monoclinic Zn₂NbAsO₇ (space group C2/m, no. 12) by GGA-PBEsol → cell volume per atom 12.7 Å^3/atom
hexagonal AlB₇N₈ (space group P6̄m2, no. 187) by PBE+D3(BJ) → computed smallest direct gap 2.707 eV
monoclinic MnZnS₂ (space group Cm, no. 8), -1.5% isotropic strain within the (010) plane by GGA-PBEsol → maximum local spin moment 3.957 μ_B, strain energy 3.169 meV atom⁻¹, mean in-plane normal stress in the tension-positive convention -1.668 GPa
tetragonal PbVO₃ (space group P4mm, no. 99), AFM stacking of FM (100) layers by SCAN → computed band gap Eg 0.83 eV
NaSn2As2 (space group R-3m), +1.5% biaxial strain in the (0001) plane by PET-OMAD-S (machine-learned potential) → cell volume per atom 26.0 Å^3/atom; vs observed: unstrained NaSn2As2 (R-3m): volume 25.55 Å³/atom (diffraction)
monoclinic InGa₂Al₃As₆ (space group Pm, no. 6) by TPSS → computed smallest direct gap 1.161 eV
wurtzite boron monoarsenide (space group P6₃mc, no. 186) by GFN1-xTB (tight binding) → C33 406.5 GPa, C44 108.7 GPa
hexagonal ZnC₆ (space group P6/mmm, no. 191), in the AgC₆ lattice by GGA-PBEsol → mean distance to the closest neighbouring atom 1.687 Å, average distance from the Zn site to its 12 nearest neighbors 3.311 Å
monoclinic PdNi₇Si₈ (space group Pm, no. 6) by GGA-PBE → cell volume per atom 12.6 Å^3/atom
monoclinic ordered W₀.₅Mo₀.₅Te₂ (space group Cm, no. 8), at 3 gigapascals by DFT-LDA → cell volume per atom 23.2 Å^3/atom
cadmium diiodide, isolated sheet, biaxially strained in plane by -1% by r²SCAN → computed band gap Eg 2.89 eV
tetragonal Zr₂OsCu (space group P4/mmm, no. 123), ε_[110] = -1.6%, uniaxial by GGA-PBE → strain energy 2.271 meV atom⁻¹, uniaxial stress σ (positive in tension) -2.563 GPa